First-principles data

crystal, symmetry, system, observed, functional, result
cubic CdTe, -, under an applied pressure of 2 GPa, "CdTe (cubic, F-43m) at ambient pressure: a = 6.477 Å, density 5.87 g/cm³ (300 K)", DFT (r2SCAN), a-axis length 6.462 Å; density 5.909 g cm⁻³; average distance from each atom to its closest neighbor 2.798 Å; shortest Te–neighbor distance in the first coordination shell 2.798 Å; longest Te–neighbour distance in the first coordination sphere 2.798 Å; volume strain ε_V -4.355 %
Cu1 H6 Ir1 K2, "P-3m1, no. 164", "biaxial ε_∥ = +0.5%, (0001) plane", -, hybrid DFT (HSE06), a-axis length 5.762 Å; c lattice constant 4.993 Å; density 3.933 g cm⁻³; average distance from each atom to its closest neighbor 1.956 Å; shortest Ir–neighbor distance in the first coordination shell 1.682 Å; longest Ir–neighbour distance in the first coordination sphere 1.682 Å
L12 TiPd3, -, -3% [111] uniaxial strain, unstrained TiPd3 (Pm-3m): a = 3.82 Å (diffraction), DFT (r2SCAN), a-axis length 3.876 Å; density 10.48 g cm⁻³; average distance from each atom to its closest neighbor 2.706 Å; shortest Ti–neighbor distance in the first coordination shell 2.706 Å; longest Ti–neighbour distance in the first coordination sphere 2.776 Å; mean transverse strain ε_trans 0.841 %
In1 Mg5 Pd1, "P4/mmm, no. 123", -, -, DFT (r2SCAN), a-axis length 4.551 Å; c lattice constant 7.144 Å; density 3.847 g cm⁻³; average distance from each atom to its closest neighbor 2.820 Å
In4NAs3, Amm2, -1.5% biaxial strain in the (001) plane, -, DFT (r2SCAN), a-axis length 4.046 Å; b 8.158 Å; c lattice constant 11.89 Å; density 5.909 g cm⁻³; average distance from each atom to its closest neighbor 2.404 Å; shortest As–neighbor distance in the first coordination shell 2.546 Å
C1 Si1, "Imm2, no. 44", -, "C1 Si1 (hexagonal, P63mc): density 3.21 g/cm³ (293 K)", DFT (r2SCAN), a-axis length 3.092 Å; b 9.389 Å; c lattice constant 4.500 Å; density 3.058 g cm⁻³; average distance from each atom to its closest neighbor 1.767 Å; shortest C–neighbor distance in the first coordination shell 1.622 Å
La2 N1 Sn1 Y1, "P4/mmm, no. 123", -, -, DFT (r2SCAN), a-axis length 5.113 Å; c lattice constant 4.832 Å; density 6.566 g cm⁻³; average distance from each atom to its closest neighbor 2.693 Å
ordered Sn0.25Si0.25Ge0.5, "R3m, no. 160", "biaxial ε_∥ = -1.5%, (0001) plane", -, DFT-PBEsol, a-axis length 4.053 Å; c lattice constant 20.39 Å; density 5.015 g cm⁻³; average distance from each atom to its closest neighbor 2.444 Å; shortest Sn–neighbor distance in the first coordination shell 2.557 Å; longest Sn–neighbour distance in the first coordination sphere 2.642 Å